According to r²SCAN, cubic Ba-V-Pt compound Ba3VPt4 [I-43m] has an average volume per atom of 26.4 Å³/atom. At the r2SCAN+D4 level, triclinic C2H4O2N2 [P-1] shows a theoretical density of 1.77 g cm⁻³ and an E_hull (compound itself excluded from the hull) of 54 meV/atom. According to r2SCAN+rVV10, trigonal barium lead phosphide BaPb2P2 [P-3m1] has an average volume per atom of 30.7 Å³/atom. According to r²SCAN, rhombohedral calcium yttrium arsenide Ca2YAs2 [R-3m] has an electrical resistivity due to phonon scattering at 300 K in the direction of highest conductivity, calculated with r²SCAN of 36.62 uOhm cm, a resistivity anisotropy ρ_max/ρ_min (r2SCAN) of 9.9, a ρph(77 K) from Ziman's formula with r2SCAN of 9.51 uOhm cm, a phonon-limited (1/ρ)(dρ/dT) at T = 300 K from r2SCAN of 0.35 % per K, a Drude relaxation time at 300 K (r2SCAN) of 27.6 fs and a r2SCAN plasma frequency of 1.84 eV. According to r2SCAN+rVV10, monoclinic calcium indium chloride CaInCl4 [C2/m] has a formation energy per atom of -1.98 eV/atom. At the r²SCAN level, rhombohedral NaAsTe2 [R-3m] (temperature: 300, carriers: holes, doping: 19) shows a hole drift mobility along the second-best axis at T = 300 K from AMSET of 33 cm² V⁻¹ s⁻¹, a deformation potential constant for holes of 2.3 eV and an AMSET input high-frequency relative permittivity of 16.9. According to r2SCAN+rVV10, rhombohedral Y2Ge2Te [R-3m] has a theoretical density of 6.07 g cm⁻³, an E_hull (compound itself excluded from the hull) of 98 meV/atom, an E_coh of 4.91 eV/atom and a N(EF) of 0.37 per eV per atom. At the r²SCAN level, tetragonal Y-Mg-Pt-In compound YMgPtIn4 [P4/mmm] shows a net magnetization of 0.00 Bohr magnetons per atom. According to r2SCAN+rVV10, monoclinic SrSnGeSe3S [Cc] has a net magnetization of 0.00 Bohr magnetons per atom. According to r2SCAN+rVV10, Cd2TeI2 [I-4m2] has an electron band mass of 0.21 m_e. At the r2SCAN, of the electrons alone, at long wavelengths level, orthorhombic Sr3GeO [Pnma] shows a linear birefringence of 0.027 and a real part of the refractive index of 3.381. According to r2SCAN+rVV10, V3RhH [Pm-3m] has a theoretical density of 7.72 g cm⁻³, an E_hull (compound itself excluded from the hull) of 166 meV/atom, an E_coh of 4.76 eV/atom and a N(EF) of 1.09 per eV per atom. In the lab, KCuO (I-4m2) shows a volume of 19.82 Å³/atom (diffraction). According to rev-vdW-DF2, orthorhombic potassium copper oxide KCuO [Cmcm] has an average volume per atom of 21.4 Å³/atom. According to r2SCAN+rVV10, MgTlSb [Pnma] has a net magnetization of 0.00 Bohr magnetons per atom. At the GGA-PBEsol level, NaSnCl3 [R3c] shows a net magnetization of 0.00 Bohr magnetons per atom. At the r²SCAN level, rhombohedral WTeO6 [R-3] shows a formation energy per atom of -1.60 eV/atom. At the r²SCAN level, rhombohedral Cs2KSbF6 [R3] shows an E_hull (compound itself excluded from the hull) of 52 meV/atom. According to r2SCAN+rVV10, orthorhombic Ba2OI2 [Ibam] has a theoretical density of 5.10 g cm⁻³, an E_hull (compound itself excluded from the hull) of -40 meV/atom and an E_coh of 4.55 eV/atom. At the r2SCAN with the coupling to phonons level, Tb3As2S [Immm] shows a γ (r2SCAN) of 4.14 mJ/(mol K²). At the GGA-PBEsol level, cubic NaWO3 shows a current spin polarization (I_maj − I_min)/(I_maj + I_min) of 0.0 %. At the r²SCAN level, trigonal RbHTe [P-3m1] shows an average volume per atom of 36.1 Å³/atom. According to r2SCAN, of the electrons alone, tetragonal RbBi3O4Cl2 [P4/mmm] has a linear birefringence of 0.224 and a real part of the refractive index of 2.144. At the GGA-PBEsol level, tetragonal strontium nickel phosphide SrNi2P2 [I4/mmm] shows a net magnetization of 0.00 Bohr magnetons per atom. When ZrH2 (I4/mmm) is measured, the cohesive energy is 4.19 eV per atom. When ZrH2 (fct, I4/mmm) is measured, the density is 5.61 g/cm³. According to r²SCAN, delta-ZrH2 [Fm-3m] has a theoretical density of 5.61 g cm⁻³, an E_hull (compound itself excluded from the hull) of 10 meV/atom, an E_coh of 4.08 eV/atom and a N(EF) of 0.52 per eV per atom. According to HSE, rhombohedral Li2Tm3PS4 [R3m] (remark: 4f levels left out) has a calculated electronic band gap of 1.57 eV. According to HSE, tetragonal beryllium palladium sulfide Be2PdS3 [P4_2/mmc] has an average volume per atom of 15.8 Å³/atom. According to r2SCAN+rVV10, tetragonal barium actinium telluride BaAcTe2 [P4/mmm] has a lowest plasma energy ħω_p over all polarisations of 3.75 eV, an integrated solar absorptance A_sol of an optically flat surface of 63 % and a −Re(ε)/Im(ε) at a wavelength of 800 nm of 0.20. According to r2SCAN+rVV10, cubic scandium nickel arsenide ScNiAs [F-43m] has a theoretical density of 6.16 g cm⁻³, an E_hull (compound itself excluded from the hull) of 19 meV/atom and an E_coh of 5.15 eV/atom. At the r²SCAN level, tetragonal iron scandium telluride FeSc2Te2 [I-42d] shows a maximum atomic magnetic moment μ_max of 1.31 μB, a μ_0M_s of 0.00 T, an unsigned degree of spin polarisation at EF of 0.0 % and an E(lowest non-FM order) − E(FM) of -19 meV per magnetic atom. At the r²SCAN level, rhombohedral NaTa(BO3)2 [R-3c] shows an average volume per atom of 11.2 Å³/atom. At the optB86b-vdW level, RhO(OH) [Pmn21] shows an average volume per atom of 8.3 Å³/atom. According to GGA-PBEsol, Ca2Pb5Si [P4/mmm] has a net magnetization of 0.00 Bohr magnetons per atom.